| Formula | Space group | Theory | Cell volume per atom [A^3/atom] | measured |
|---|---|---|---|---|
| ZnCu₂O₃ | No. 59 | LDA+U | 9 | - |
| B3 zinc(II) oxide | - | MACE-MPA-0+D3(BJ) (machine-learned potential) | 12 | ZnO (P63mc): volume 11.80 Å³/atom (diffraction) |
| arsenic(III) selenide | No. 12 | PBE+D3(BJ) | 23 | volume 23.13 Å³/atom (diffraction) |
| HfWO₄ | No. 7 | MACE-MPA-0 (machine-learned potential) | 12 | - |
| h-TiAl₂ | - | PBEsol | 16 | volume 16.09 Å³/atom (diffraction) |
| ordered Sn₀.₅Si₀.₅O₂ | No. 47 | PBEsol | 10 | - |
| ordered Sn₀.₅Ge₀.₅O₂ | No. 14 | PBE | 10 | - |
| CsCl-type caesium iodide | No. 221 | PBE | 51 | volume 47.62 Å³/atom (diffraction) |
| FeNiTi₂O₆ | No. 146 | CHGNet 0.3.0 (machine-learned potential) | 11 | - |
| InGaN2 | Cm | PET-OMAD-S (machine-learned potential) | 13 | - |
| vacancy-ordered double perovskite Rb2PdCl6 | Fm-3m | PET-OMAD-S (machine-learned potential) | 27 | volume 27.69 Å³/atom (diffraction) |
| lead monoxide | No. 129 | rVV10 | 21 | volume 19.83 Å³/atom (295 K, diffraction) |